Simulation summary

When Mg₂RbAs₂H (I4mm) is calculated with r2SCAN with independent particles and r2SCAN's gap, at long wavelengths, the long-wave birefringence by independent particles is 0.124 and the long-wave refractive index by independent particles is 2.55.

When Sn₂AlLiSb₄ (I4̄) is calculated with r2SCAN+rVV10 with independent particles and HSE06's gap, at long wavelengths, the long-wave birefringence by independent particles is 0.021 and the long-wave refractive index by independent particles is 3.56.

When γ-Ge₃N₄ (Fd3̄m) is calculated with r2SCAN with independent particles and HSE06's gap, at long wavelengths, the long-wave birefringence by independent particles is 0.000 and the long-wave refractive index by independent particles is 2.40. In experiments on it, the refractive index is 2.4 (Brillouin scattering combined with laser ultrasonics).

We ran r2SCAN+rVV10 with independent particles and HSE06's gap, at long wavelengths on Mg₄SbBr₅ (C2/m) and found that its long-wave birefringence by independent particles is 0.141 and its long-wave refractive index by independent particles is 2.17.

We ran r2SCAN with independent particles and HSE06's gap, at long wavelengths on TcMg₂LiN₄ (Pnma) and found that its long-wave birefringence by independent particles is 0.044 and its long-wave refractive index by independent particles is 2.39.

When AlSrLi₃Te₄ (P4̄3m) is calculated with r2SCAN with independent particles and HSE06's gap, at long wavelengths, the long-wave birefringence by independent particles is 0.000 and the long-wave refractive index by independent particles is 2.19.

We ran r2SCAN with independent particles and HSE06's gap, at long wavelengths on K2Sn2Ge2O7 (P-3m1) and found that its long-wave birefringence by independent particles is 0.103 and its long-wave refractive index by independent particles is 1.90.

When InK₅B₆O₁₂ (C2) is calculated with r2SCAN with independent particles and HSE06's gap, at long wavelengths, the long-wave birefringence by independent particles is 0.091 and the long-wave refractive index by independent particles is 1.64.

We ran r2SCAN+rVV10 with independent particles and HSE06's gap, at long wavelengths on olivine-type SnCa₂S₄ and found that its long-wave birefringence by independent particles is 0.090 and its long-wave refractive index by independent particles is 2.14.

When Zn4Ga4Mo3O16 (P63mc) is calculated with r2SCAN with independent particles and HSE06's gap, at long wavelengths, the long-wave birefringence by independent particles is 0.260 and the long-wave refractive index by independent particles is 2.28.

When Ga₃InSe₄ (R3m) is calculated with r2SCAN+rVV10 with independent particles and HSE06's gap, at long wavelengths, the long-wave birefringence by independent particles is 0.006 and the long-wave refractive index by independent particles is 2.71.

We ran r2SCAN+rVV10 with independent particles and r2SCAN+rVV10's gap, at long wavelengths on HfGeTe₄ (Cmc2₁) and found that its long-wave birefringence by independent particles is 0.657 and its long-wave refractive index by independent particles is 3.83.

When InCaBrCl₂ (Cmcm) is calculated with r2SCAN+rVV10 with independent particles and HSE06's gap, at long wavelengths, the long-wave birefringence by independent particles is 0.057 and the long-wave refractive index by independent particles is 1.98.

We ran r2SCAN+rVV10 with independent particles and HSE06's gap, at long wavelengths on NbOCl₂ (Pmn2₁) and found that its long-wave birefringence by independent particles is 0.482 and its long-wave refractive index by independent particles is 2.27.

We ran r2SCAN+rVV10 with independent particles and HSE06's gap, at long wavelengths on NaCuS (Cmcm) and found that its long-wave birefringence by independent particles is 0.285 and its long-wave refractive index by independent particles is 2.24.

We ran r2SCAN with independent particles and HSE06's gap, at long wavelengths on Hg₃Ge₃Si₅O₁₇ (C2) and found that its long-wave birefringence by independent particles is 0.358 and its long-wave refractive index by independent particles is 1.88.

When double perovskite InCs₂SbCl₆ is calculated with r2SCAN+rVV10 with independent particles and HSE06's gap, at long wavelengths, the long-wave birefringence by independent particles is 0.000 and the long-wave refractive index by independent particles is 2.51.

When CsBr₂F (P4/mmm) is calculated with r2SCAN+rVV10 with independent particles and HSE06's gap, at long wavelengths, the long-wave birefringence by independent particles is 0.765 and the long-wave refractive index by independent particles is 1.85.

When Hg₃Sb₂OF₆ (C2) is calculated with r2SCAN with independent particles and HSE06's gap, at long wavelengths, the long-wave birefringence by independent particles is 0.518 and the long-wave refractive index by independent particles is 1.94.

We ran r2SCAN with independent particles and HSE06's gap, at long wavelengths on TaSnNF₄ (P4) and found that its long-wave birefringence by independent particles is 0.391 and its long-wave refractive index by independent particles is 1.90.

When CuBa₂O₂F (R3̄m) is calculated with r2SCAN with independent particles and HSE06's gap, at long wavelengths, the long-wave birefringence by independent particles is 0.077 and the long-wave refractive index by independent particles is 1.82.

When Ba8Ti3SiS16 (Pm) is calculated with r2SCAN with independent particles and HSE06's gap, at long wavelengths, the long-wave birefringence by independent particles is 0.012 and the long-wave refractive index by independent particles is 2.22.

We ran r2SCAN with independent particles and HSE06's gap, at long wavelengths on rhombohedral TiBaO₃ and found that its long-wave birefringence by independent particles is 0.074 and its long-wave refractive index by independent particles is 2.21. Experiment gives TiBaO3 (P4mm) a size of the birefringence of 0.097 (single crystal, at 450 nm) and a refractive index of 2.365 (at 546 nm).

We ran r2SCAN+rVV10 with independent particles and HSE06's gap, at long wavelengths on AuKS₂ (P4/mbm) and found that its long-wave birefringence by independent particles is 0.660 and its long-wave refractive index by independent particles is 2.54.

When HfBa₃S₅ (P4/mmm) is calculated with r2SCAN+rVV10 with independent particles and HSE06's gap, at long wavelengths, the long-wave birefringence by independent particles is 0.049 and the long-wave refractive index by independent particles is 2.38.

We ran r2SCAN with independent particles and r2SCAN's gap, at long wavelengths on PtSrH₄ (P4/mmm) and found that its long-wave birefringence by independent particles is 1.410 and its long-wave refractive index by independent particles is 2.85.

When Hg₃B₂O₆ (R3̄c) is calculated with r2SCAN with independent particles and HSE06's gap, at long wavelengths, the long-wave birefringence by independent particles is 0.256 and the long-wave refractive index by independent particles is 1.95.

When CsSn2Br5 (I4/mcm) is calculated with r2SCAN+rVV10 with independent particles and HSE06's gap, at long wavelengths, the long-wave birefringence by independent particles is 0.089 and the long-wave refractive index by independent particles is 2.18.

When Cu₃K₂CsAs₂ (R3̄m) is calculated with r2SCAN+rVV10 with independent particles and HSE06's gap, at long wavelengths, the long-wave birefringence by independent particles is 0.127 and the long-wave refractive index by independent particles is 2.63.

We ran r2SCAN with independent particles and r2SCAN's gap, at long wavelengths on SrCaSi (Pnma) and found that its long-wave birefringence by independent particles is 0.031 and its long-wave refractive index by independent particles is 3.61.

We ran r2SCAN with independent particles and r2SCAN's gap, at long wavelengths on ZnBaAsH (P3m1) and found that its long-wave birefringence by independent particles is 0.393 and its long-wave refractive index by independent particles is 3.10.